Simulation summary

SevenNet-l3i5 (machine-learned potential) run on ordered CdS0.25Te0.75 [No. 25] (remark: without LO-TO splitting) finished: top zone-centre optical mode = 229 cm⁻¹
MACE-MPA-0 (machine-learned potential) run on delta-WN, [11-20] axis strained uniaxially by -1.5% (remark: without LO-TO splitting) finished: top zone-centre optical mode = 584 cm⁻¹
GGA-PBEsol run on SnSi11 [No. 115], +1% equibiaxial strain in (001) (remark: without LO-TO splitting) finished: top zone-centre optical mode = 488 cm⁻¹
GGA-PBEsol run on wurtzite InN (remark: without LO-TO splitting) finished: top zone-centre optical mode = 562 cm⁻¹ [experimental value: InN (F-43m): highest zone-centre phonon 457 cm⁻¹ (film, Raman scattering)]
MACE-MPA-0 (machine-learned potential) run on ZrNb2CrN4 [Cm] (remark: without LO-TO splitting) finished: top zone-centre optical mode = 495 cm⁻¹
GGA-PBEsol run on ordered Ge0.5Si0.5O2 [No. 65], [010] axis strained uniaxially by +2% (remark: without LO-TO splitting) finished: top zone-centre optical mode = 851 cm⁻¹
LDA run on wurtzite CdTe [No. 186] (remark: without LO-TO splitting) finished: top zone-centre optical mode = 153 cm⁻¹ [experimental value: CdTe (F-43m): highest zone-centre phonon 141 cm⁻¹ (Raman scattering)]
rigid-ion Morse (force field) run on SnGe2SiO8 [No. 65] (remark: without LO-TO splitting) finished: top zone-centre optical mode = 969 cm⁻¹
RPBE run on ordered Mg0.5Cd0.5S [No. 160], +2% equibiaxial strain in (0001) (remark: without LO-TO splitting) finished: top zone-centre optical mode = 310 cm⁻¹
r²SCAN run on ordered Ge0.5Sn2.5N4 [No. 82] (remark: without LO-TO splitting) finished: top zone-centre optical mode = 766 cm⁻¹
MACE-MPA-0 (machine-learned potential) run on Fe2Co3Pt3 [No. 69] (remark: without LO-TO splitting) finished: top zone-centre optical mode = 233 cm⁻¹
GGA-PBEsol run on TiO2 [No. 122], using the SnO2 cell parameters (remark: without LO-TO splitting) finished: top zone-centre optical mode = 976 cm⁻¹ [experimental value: unstrained TiO2 (rutile, P42/mnm): highest zone-centre phonon 826 cm⁻¹ (B2g, highest Raman-active mode)]
r²SCAN run on C [No. 227], [110] axis strained uniaxially by -1.5% (remark: without LO-TO splitting) finished: top zone-centre optical mode = 1363 cm⁻¹ [experimental value: unstrained C (diamond, Fd-3m): highest zone-centre phonon 1332 cm⁻¹ (single crystal, T2g, Raman)]
GGA-PBE run on fluorite MgF2 [No. 225], [110] axis strained uniaxially by -1% (remark: without LO-TO splitting) finished: top zone-centre optical mode = 387 cm⁻¹ [experimental value: unstrained MgF2 (P42/mnm): highest zone-centre phonon 515 cm⁻¹ (polarized Raman scattering at room temperature)]
GGA-PBE run on ordered Sn0.75Si0.25C [No. 215], +1.2% equibiaxial strain in (001) (remark: without LO-TO splitting) finished: top zone-centre optical mode = 658 cm⁻¹
r²SCAN run on CaSi2 [No. 213] (remark: without LO-TO splitting) finished: top zone-centre optical mode = 457 cm⁻¹ [experimental value: CaSi2 (layered Zintl phase, R-3m): highest zone-centre phonon 415 cm⁻¹ (powder, Raman spectroscopy)]